crystal & space group & system & experimental value & functional & remark & result \\
\hline
Li₂MgPb & P6₃/mmc & (0001)-oriented surface, slab thickness = 17.3 Å & - & PBEsol & doubtful: the k-mesh, or the interpolation on it, may be too coarse & work function Φ 2.9 eV \\
Ti2HfCN2 & Imm2 & neutral N vacancy (site 2 of 2), 30-atom cell, from the pure elements & - & PBEsol & - & defect formation enthalpy ΔHf 2.8 eV \\
ordered W₀.₅Mo₀.₅Si₂ & C2/m & (100)-oriented surface, slab thickness = 3.9 Å & - & PBEsol & - & work function Φ 4.5 eV \\
ZrSeS2 & Pm & sheet, 2 layers & - & r2SCAN+D3(BJ) & - & computed bandgap 1.1 eV \\
ordered GaAs₀.₂₅P₀.₇₅ & P4̄3m & - & - & GFN1-xTB (tight binding) & - & polycrystalline shear wave velocity 2.919 km/s; Debye temperature ΘD from the average sound velocity 341.2 K \\
SbAs & R3m & Cᵢ⁰ defect, As-rich case, periodic cell with 32 atoms & - & MACE-MPA-0 (machine-learned potential) & - & defect formation enthalpy ΔHf 3.1 eV \\
ordered PbSe₀.₅Te₀.₅ & R3̄m & (112̄0)-oriented surface, slab thickness = 4.4 Å & - & LDA & - & mean nearest-neighbour distance 2.841 angstrom; extent of the slab's atomic coordinates along the surface normal 2.289 angstrom; minimum nearest-neighbour distance 2.792 angstrom \\
K₂WCl₆ & Fm3̄m & - & formation enthalpy -1380 kJ/mol, or -1.589 eV/atom (single crystal, 298 K) & PBEsol & doubtful: it includes the strain energy of another functional's geometry & ΔEf -1.4 eV/atom \\
TiGeSi & Fdd2 & (110)-oriented surface, slab thickness = 6.4 Å & - & r2SCAN & - & work function Φ 4.3 eV \\
Ni2GeSi & P21/m & (010) surface, 3.4 Å film & - & r2SCAN & - & work function Φ 4.7 eV \\
Ga2CS & Cm & Al substituting for Ga (3-fold site), under +3.6% of biaxial strain in the (10-10) plane (on the ordered crystal's own axes), 1 in 16 & - & HSE06@PBE & doubtful & computed largest eigenvalue gap in the neighborhood of the Fermi level 1.762 eV \\
WSiC2 & R3m & - & - & PET-OMat-S (machine-learned potential) & - & ΔEf 0.3 eV/atom \\
SnGeSSe3 & P3m1 & Ta substituting for Sn, under -1.6% of biaxial strain in the (0001) plane, 1 in 4 & - & PBE+D3(BJ) & - & cell parameter a 3.623 angstrom; unit-cell parameter c 11.95 angstrom; average bond length at the dopant site (6 nearest neighbors) 2.534 angstrom; atomic volume change ΔΩ/Ω0 -0.475 % \\
TaNbC & P3m1 & neutral O interstitial, 27-atom cell & - & SCAN & - & density of electronic states g(E) within roughly 0.4 eV on either side of the Fermi level 0.368 states/eV per atom \\
Ge₂SiN₄ & P2₁/m & (010)-oriented surface, slab thickness = 6.1 Å & - & PBE & doubtful: it includes the strain energy of another functional's geometry & surface energy per unit area 2.1 J/m2 \\
ZrNi4Zn & F-43m & Hf substituting for Zr, 1 in 4 & - & LAK & - & density of electronic states g(E) within roughly 0.4 eV on either side of the Fermi level 0.650 states/eV per atom \\
B1 SrSe & - & (110)-oriented surface, slab thickness = 8.8 Å & SrSe (Fm-3m): electron affinity 1.77 eV (temperature dependence of conductivity and thermionic emission) & LAK & - & electron affinity (EA) 2.1 eV \\
ordered Ga₁.₅Al₀.₅O₃ & R3 & - & - & PBE+D3(BJ) & - & ΔEf -2.2 eV/atom \\
D022 TiAl₃ & - & (100)-oriented surface, slab thickness = 5.7 Å & - & PBE & - & density of electronic states g(E) within roughly 0.2 eV on either side of the Fermi level 0.881 states/eV per atom \\
Al₃PAsSb & Cm & (010)-oriented surface, slab thickness = 4.1 Å & - & PBE & - & electron affinity (EA) 3.5 eV \\
Ti₃CN₂ & P3̄m1 & Se_N defect, 1 in every 8 substituted & - & r2SCAN & doubtful: the average over energy may be far from the value at the Fermi level itself, and can even change the other way & density of electronic states g(E) within roughly 0.4 eV on either side of the Fermi level 0.363 states/eV per atom \\
Al2NP & R3m & (11-20) surface, 10.3 Å film & - & HSE06+D3(BJ) & - & computed minimum direct band gap 1.622 eV \\
ordered In₀.₅Ga₀.₅Te & - & nanosheet & - & r2SCAN & - & electron affinity (EA) 3.8 eV \\
chalcopyrite CdGeAs₂ & - & Ga_Cd defect, 25% Ga-doped & - & r2SCAN & - & cell parameter a 5.943 angstrom; unit-cell parameter c 11.38 angstrom; average bond length at the dopant site (4 nearest neighbors) 2.496 angstrom; atomic volume change ΔΩ/Ω0 -0.726 % \\